Simulation summary

| formula | symmetry | theory | formation energy [eV/atom] | experiment |
|---|---|---|---|---|
| FeSi-type OsSi | P2$_1$3 | BEEF-vdW, with its ensemble's spread | -0.34 | formation enthalpy = -65.2 kJ/mol, or -0.338 eV/atom (298 K) |
| Heusler Pd2HfAl | Fm-3m | revPBE+D3 | -0.80 | - |
| hexagonal Ti$_5$Ge$_3$ | P6$_3$/mcm | PBE+D3 | -0.76 | formation enthalpy = -558.4 kJ/mol, or -0.7234 eV/atom (powder, 298 K, Knudsen effusion mass spectrometry) |
| diopside (MgCaSi$_2$O$_6$) | C2/c | optB88-vdW | -3.18 | formation enthalpy = -3210.8 kJ/mol (diopside, 298.15 K) |
| Li2WO4 | R-3 | vdW-DF-cx | -2.30 | formation enthalpy = -1603 kJ/mol |
| tremolite (Ca$_2$Mg$_5$Si$_8$O$_{24}$H$_2$) | - | revPBE | -2.59 | formation enthalpy = -12303 kJ/mol (tremolite, 298.15 K) |
| hexagonal AlSc$_2$ | P6$_3$/mmc | DFT (PBEsol) | -0.35 | - |
| BaZnOS | Cmcm | r2SCAN meta-GGA | -2.03 | - |
| monoclinic GaTe | - | r2SCAN meta-GGA | -0.45 | formation enthalpy = -78 kJ/mol (298 K, calorimetry) |
| cubic Rh$_3$Sc | Pm-3m | DFT-LDA | -0.62 | formation enthalpy = -206.8 kJ/mol, or -0.5358 eV/atom (powder, direct synthesis calorimetry) |
| monoclinic SnGeS$_3$ | P2$_1$/c | DFT (PBE) | -0.39 | - |
| hexagonal Na$_2$O$_2$ | P-62m | r²SCAN+D4 | -1.22 | formation enthalpy = -1.31 eV/atom (298 K) |